Simulation summary

RbCN (Pmmn, no. 59) by r2SCAN+rVV10 -> V/N 25 Å^3/atom
PbGeF₆ (R-3m, no. 166) by r²SCAN -> V/N 13 Å^3/atom
C15 CaAl₂ (Fd-3m, no. 227) by r²SCAN -> V/N 21 Å^3/atom [expt.: volume 21.49 Å³/atom (diffraction)]
Na₃Ac₃Se₂S₄ (P-3m1, no. 164) by r²SCAN -> V/N 28 Å^3/atom
BiTaSe₂ (P-6m2, no. 187) by r²SCAN -> V/N 24 Å^3/atom
PdBeAs (F-43m, no. 216) by r²SCAN -> V/N 14 Å^3/atom
Ti₃SnC (Pm-3m, no. 221) by PBEsol -> V/N 15 Å^3/atom
Cs₂Ag₂Cd (Immm, no. 71) by r²SCAN -> V/N 36 Å^3/atom
Hf₂SnB₂ (P6₃/mmc, no. 194) by r²SCAN -> V/N 15 Å^3/atom
PbY₂Te₄ (P2/m, no. 10) by r2SCAN+rVV10 -> V/N 35 Å^3/atom
antimony triiodide (Immm, no. 71) by rev-vdW-DF2 -> V/N 41 Å^3/atom [expt.: SbI3 (R-3): volume 42.20 Å³/atom (diffraction)]
rock-salt yttrium phosphide (Fm-3m, no. 225) by r2SCAN+rVV10 -> V/N 23 Å^3/atom [expt.: volume 22.69 Å³/atom (diffraction)]
Zr₃Tc₂Zn (P-3m1, no. 164) by PBE -> V/N 18 Å^3/atom
Sc2MgOs (P4/mmm) by r²SCAN -> V/N 20 Å^3/atom
BaTi₂Nb₂O₆ (P4/mmm, no. 123) by r2SCAN+rVV10 -> V/N 12 Å^3/atom
Zr₆RhBi₂ (P-62m, no. 189) by r²SCAN -> V/N 23 Å^3/atom